Simulation summary

At the GGA-PBEsol level, MgZn6Se5Te2 (No. 160) (biaxially strained by +1.6% in the (0001) plane) shows a volume of 25 Å³/atom.
According to r²SCAN, LaAlS3 (No. 167) (+1.5% strain applied along the [1-100] axis) has a volume of 21 Å³/atom.
As measured, Bi2Se2Te (R-3m) has a volume of 29.43 Å³/atom (diffraction). At the CHGNet 0.3.0+D3(BJ) (machine-learned potential) level, Bi2Se2Te (No. 160) (remark: doubtful: it relaxed to a cell whose proportions differ from the given one's by over 8%) shows a volume of 30 Å³/atom.
When unstrained Sb2AsS2 (C2/m) is measured, the volume is 24.04 Å³/atom (diffraction). According to r2SCAN+D3(BJ), Sb2AsS2 (No. 12) (biaxially strained by +3% in the (100) plane) has a volume of 25 Å³/atom.